Computed values

We ran PBEsol on Cs2AgScCl6 in P4/mmm and found that its volume per atom is 28.4 Å^3/atom.
We ran PBE on thallium tetrafluoroaluminate in I4/mcm and found that its hole conductivity effective mass (directional harmonic mean) is 1.329 m0.
We ran PET-OMAD-S (machine-learned potential) on tetragonal hafnium dioxide (sheared by +3% between the [100] and [001] axes) and found that its lowest zone-center optical phonon frequency (negative if imaginary) is 90.18 cm-1.
We ran SevenNet-l3i5 (machine-learned potential) on GaBP2 in P-4m2 and found that its G_Hill is 55.72 GPa, its Young's modulus (Voigt–Reuss–Hill average) is 146.0 GPa, its single-crystal elastic constant C11 is 217.7 GPa, its single-crystal elastic constant C12 is 78.85 GPa, its single-crystal elastic constant C13 is 89.71 GPa and its single-crystal elastic constant C33 is 199.2 GPa.
We ran CHGNet 0.3.0 (machine-learned potential) on In3AlPAs3 in P3m1 (remark: without LO-TO splitting) and found that its highest phonon wavenumber at q = 0 (without LO–TO splitting) is 312 cm-1.
When GeSi4C5 in I-4 is calculated with PBEsol, the bulk modulus B_0 is 214 GPa.
We ran SevenNet-l3i5 (machine-learned potential) on LiWO3 in R-3c and found that its volume per atom is 11.0 Å^3/atom.
When wurtzite zinc telluride in P6_3mc is calculated with PBE (remark: without LO-TO splitting), the highest phonon wavenumber at q = 0 (without LO–TO splitting) is 170 cm-1. Experiment gives ZnTe (zinc blende, F-43m) a highest zone-centre phonon of 177 cm⁻¹ (single crystal, 300 K, off-resonance Raman).
We ran PBE on LuPtSn in P-62m ((0001) in-plane biaxial strain of +2%) and found that its volume per atom is 21.5 Å^3/atom.
We ran mBJ on In4PAs2Sb in Pmm2 ((001) in-plane biaxial strain of +2.4%) and found that its calculated E_g^dir is 0.429 eV.
When ordered Ge1.5Si1.5N4 in C2 ((010) in-plane biaxial strain of +2%) is calculated with LAK, the electron effective mass is 0.34 m0.
When LaSnAlTiO6 in F-43m is calculated with PET-OMAD-S (machine-learned potential), the volume per atom is 11.3 Å^3/atom.